Simulation summary

With PBEsol, we obtain for CuSrAsF in P4/nmm a K0 of 67 GPa.
With PBEsol, we obtain for TlCuSe (thallium copper selenide) in P6₃/mmc (remark: doubtful: differences from other cells or methods may come from unequal k-meshes, smearings or other settings) a K0 of 52 GPa.
Calculations on RuRhNi3Al5 in P4mm with PET-OMat-S (machine-learned potential) yield a K0 of 170 GPa.
Calculations on Hg₃CdS₂TeSe in Imm2 (Imm2-type order, 100% pairs of dissimilar atoms) with PET-OMAD-S (machine-learned potential) yield a K0 of 51 GPa.
Calculations on ordered Ge₀.₆₂₅Si₀.₃₇₅ in P4̄m2 with PBEsol yield a K0 of 79 GPa.
Calculations on Nb2MoNi in Fm-3m with SOGGA11 yield a K0 of 181 GPa.
Calculations on CdLi₂SiS₂Se₂ in Fmm2 with PBEsol yield a K0 of 41 GPa.
Calculations on hexagonal vanadium disilicide with PBEsol yield a K0 of 188 GPa. Measurements on VSi2 (P6422) find a bulk modulus of 167.2 GPa (single crystal, Hill average of measured single-crystal elastic constants).
Calculations on intermetallic ZrPd₃ in Pm3̄m with rev-vdW-DF2 yield a K0 of 185 GPa.
Calculations on L12 TaIr3 in Pm-3m with PBEsol yield a K0 of 356 GPa.
With MACE-MPA-0 (machine-learned potential), we obtain for intermetallic Fe₂CoPd₃Ni₂ in R3m a K0 of 170 GPa.
With EAM (force field), we obtain for intermetallic TiPtAg₂ in P2₁/m a K0 of 128 GPa.
Calculations on intermetallic Ag₃Cd in Pm3̄m with optPBE-vdW yield a K0 of 80 GPa.
Calculations on intermetallic CoCuAl₂ in P4/mmm with PET-OMat-S (machine-learned potential) yield a K0 of 140 GPa.
With r²SCAN+rVV10, we obtain for Pb₂Sb₂S₃Po₂ in P3̄m1 a K0 of 42 GPa.
With PET-OMat-S (machine-learned potential), we obtain for Mo6Ru7 in R-3m a K0 of 262 GPa.